Simulation summary

r2SCAN predicts that AgCu2TaS4 (P-42m) (at 600 K) has a κ<sub>lat</sub> of 1.5 W m⁻¹ K⁻¹, a κ<sub>lat</sub> without phonon-isotope scattering of 1.5 W m⁻¹ K⁻¹, a phonon thermal conductivity for a grain size of 100 nm of 0.96 W m⁻¹ K⁻¹, a thermal diffusivity due to phonons of 0.83 mm²/s, a heat capacity at constant volume (C<sub>v</sub>) of 1.76 MJ/(m³ K) and a heat-capacity-weighted relative anharmonic linewidth (% of phonon frequency) of 7.3. r2SCAN gives SrHgO2 (R-3m) (at 300 K) a lattice contribution to the thermal conductivity parallel to a of 10 W m⁻¹ K⁻¹, a lattice thermal conductivity along the b axis of 10 W m⁻¹ K⁻¹ and a lattice part of the thermal conductivity along c of 18 W m⁻¹ K⁻¹. r2SCAN gives monoclinic CuO<sub>12</sub>Ru<sub>2</sub>Sr<sub>6</sub> (#12) (absolute temperature 300 K) a κ<sub>lat</sub> of 2.4 W m⁻¹ K⁻¹, a κ<sub>lat</sub> without phonon-isotope scattering of 2.4 W m⁻¹ K⁻¹, a phonon thermal conductivity for a grain size of 100 nm of 2.0 W m⁻¹ K⁻¹, a thermal diffusivity due to phonons of 0.98 mm²/s, a heat capacity at constant volume (C<sub>v</sub>) of 2.50 MJ/(m³ K) and a heat-capacity-weighted relative anharmonic linewidth (% of phonon frequency) of 3.9. r2SCAN gives monoclinic O<sub>6</sub>PtRuSr<sub>2</sub> (#12) (absolute temperature 300 K) a lattice contribution to the thermal conductivity parallel to a of 4.0 W m⁻¹ K⁻¹, a lattice thermal conductivity along the b axis of 5.5 W m⁻¹ K⁻¹ and a lattice part of the thermal conductivity along c of 7.0 W m⁻¹ K⁻¹. r2SCAN+rVV10 gives BaGa2Se2S2 (Cccm) (at 600 K) a κ<sub>lat</sub> of 1.7 W m⁻¹ K⁻¹, a κ<sub>lat</sub> without phonon-isotope scattering of 1.7 W m⁻¹ K⁻¹, a phonon thermal conductivity for a grain size of 100 nm of 1.3 W m⁻¹ K⁻¹, a thermal diffusivity due to phonons of 1.1 mm²/s, a heat capacity at constant volume (C<sub>v</sub>) of 1.50 MJ/(m³ K) and a heat-capacity-weighted relative anharmonic linewidth (% of phonon frequency) of 4.2. r2SCAN gives α-gallium sesquioxide (absolute temperature 300 K) a lattice contribution to the thermal conductivity parallel to a of 14 W m⁻¹ K⁻¹, a lattice thermal conductivity along the b axis of 14 W m⁻¹ K⁻¹ and a lattice part of the thermal conductivity along c of 17 W m⁻¹ K⁻¹. When Ga2O3 (β, C2/m) is measured, the thermal conductivity is 21 W/(m K). r2SCAN+rVV10 gives Ge2TeSe (R3m) (at 300 K) a κ<sub>lat</sub> of 2.9 W m⁻¹ K⁻¹, a κ<sub>lat</sub> without phonon-isotope scattering of 3.0 W m⁻¹ K⁻¹, a phonon thermal conductivity for a grain size of 100 nm of 2.2 W m⁻¹ K⁻¹, a thermal diffusivity due to phonons of 1.9 mm²/s, a heat capacity at constant volume (C<sub>v</sub>) of 1.50 MJ/(m³ K) and a heat-capacity-weighted relative anharmonic linewidth (% of phonon frequency) of 1.8. As measured, Ge2TeSe (alloy, R3m) has a thermal conductivity of 1 W/(m K) (300 K, less the electrons' part). r2SCAN+rVV10 gives orthorhombic Ba<sub>4</sub>S<sub>3</sub>Te (#65) (absolute temperature 600 K) a lattice contribution to the thermal conductivity parallel to a of 1.5 W m⁻¹ K⁻¹, a lattice thermal conductivity along the b axis of 1.2 W m⁻¹ K⁻¹ and a lattice part of the thermal conductivity along c of 1.6 W m⁻¹ K⁻¹.